CaMg2N2 in P-3m1 | DD-RSH-CAM | computed energy band gap: 3.7 eV; vs measured: band gap 3.2 eV (trigonal P-3m1, powder, 300 K, diffuse reflectance)
BiISe₂Sn in Pnma, (001)-oriented surface | r²SCAN+rVV10 | specific surface energy: 0.2 J m⁻²
AgCu₂PTe₄ in I4̄2m, (110)-oriented surface | r²SCAN+rVV10 | specific surface energy: 0.5 J m⁻²
CoScSi₃ in Cmmm | DFT (r2SCAN) | shear modulus μ: 79 GPa | Young's modulus: 200 GPa
CrMg₃₁O₃₂ in P4/mmm | r²SCAN0 | ρ_calc: 3.74 g/cm³ | energy above the lowest-energy combination of other phases: 12 meV atom⁻¹
Be₂CuGaS₄ in I4̄2m | PBE0 | computed smallest direct gap: 4.31 eV | ρ_calc: 3.52 g/cm³ | energy above the lowest-energy combination of other phases: 32 meV atom⁻¹
Ca2Ni6P3 in P-62m, (10-10) surface | DFT (r2SCAN) | molecular CH₄ adsorption energy (DFT, r2SCAN): -0.23 eV
KSbO3-type Ir₃La₃O₁₁ | DFT (r2SCAN) | bulk modulus B0: 161 GPa
O₂₄Pb₇ZnZr₈ in P1 | DFT (PBEsol) | formation energy from the elements: -2.5 eV atom⁻¹
ThCr2Si2-type BaCo2As2 in I4/mmm | r²SCAN+rVV10 | ρ_calc: 6.92 g/cm³ | energy above the lowest-energy combination of other phases: -19 meV atom⁻¹ | cohesive energy (E_coh): 4.31 eV atom⁻¹ | N(EF): 0.58 per eV per atom
Ba₂KO in Cmme | r²SCAN+rVV10 | ρ_calc: 2.51 g/cm³ | energy above the lowest-energy combination of other phases: 23 meV atom⁻¹ | cohesive energy (E_coh): 3.45 eV atom⁻¹ | N(EF): 0.67 per eV per atom
MgO₆Ru₂ in P4₂/mnm, Li at an interstitial site (Liᵢ) | DFT (r2SCAN) | volume change on inserting one Li atom: 2.2 Å³ | ΔM_tot of the cell on adding one Li atom: 0.00 μB
CaGaN in P4/nmm | r²SCAN+rVV10, from the elastic constants | longitudinal sound velocity vl (polycrystalline average): 6.17 km/s | polycrystalline shear wave velocity vs: 3.70 km/s | ΘD (elastic): 484 K
Cu₈S₁₂Si₃Ti in P1 | B3LYP | magnetization M: 0.0 Bohr magnetons per atom
AlOs in Pm3̄m, (210)-oriented surface | r²SCAN+rVV10 | work function φ: 4.6 eV
Ag₂CdGeSe₂Te₂ in C2, (100)-oriented surface | the study of adsorption in HSE06 (starting from r²SCAN+rVV10's structures) | H adsorption energy (HSE06): 1.18 eV